Simulation summary

Formula	Symmetry	System	Theory	Remark	Calculated VBM–CBM gap [eV]	observed
Rh	Fm3̄m, #225	-	LDA	-	0.00	band gap = 0 eV (a metal, no gap)
Cu2GaAlO4	P-3m1	at 8 GPa	HSEsol	-	3.03	CuAl0.5Ga0.5O2 (alloy, R-3m) at ambient pressure: band gap = 2.84 eV (optical absorption)
Nb₄W₃Mo₂	P3̄m1, #164	-	HISS	-	0.00	-
ZrZnSn₂	P4/mmm, #123	pressurized to 1.5 GPa	HSE	-	0.00	-
rhombohedral KNbO3	R3m	+1% biaxial strain in the (10-10) plane	HSE	-	3.54	-
Hf₃NbCN₃	Pmmm, #47	-	r2SCAN+SOC	-	0.00	-
Ca₃Zn₅O₈	P3m1, #156	-	HSE	-	2.68	-
NaHS	R3m, #160	-	r²SCAN	-	4.00	-
ScInS₂	R3̄m, #166	-	r2SCAN0	-	1.59	-
MnTe	Cmc21	+2.4% uniaxial strain along [100], other dimensions held	PBEsol+DMFT	-	2.46	unstrained MnTe (NiAs type, P63/mmc): band gap = 1.3 eV (bulk crystal)
CdY₂SiO₆	R3̄, #148	constrained to the CdLa₂SiO₆ lattice	evGW0@PBEsol	-	4.78	-
TlHSe	I4mm, #107	constrained to the CsHSe lattice	HSEsol	-	2.49	-
LaLuY₂O₆	Pm, #6	uniaxial [100] strain of +1%, laterally clamped	r2SCAN+rVV10+SOC	-	4.35	-
Mg₂ZnO₃	P3m1, #156	-	HSE	-	3.62	-
Ti₃S₂Se₂Te₂	P3m1, #156	-	rVV10	-	0.00	-
MgScIrRh	F4̄3m, #216	-	r²SCAN	-	0.00	-
Mg₅SSe₄	Immm, #71	-	GW (G0W0 from r2SCAN)	-	3.14	-
In₅P₂As₂Sb	Cm, #8	[100] axis strained uniaxially by +0.8%	LDA	-	0.00	-
Al₅P₂As₂Sb	R3m, #160	pressurized to 6 GPa	GGA-PBEsol	-	0.00	-
Cs2BaSrCl6	P4/m	-	ωB97X	-	10.75	-
Ba₂FeTaO₆	Fm3̄m, #225	-	HSE	not the ground state	2.89	-
Na₄Mg₂Zn₂Sb₃As	Fmm2, #42	-	B1WC	-	1.25	-
LuAgO	P4/nmm, #129	-	BLYP	-	0.00	-
InGaPSb	Pmm2, #25	[100] axis strained uniaxially by +1.5%	HSE	-	0.62	-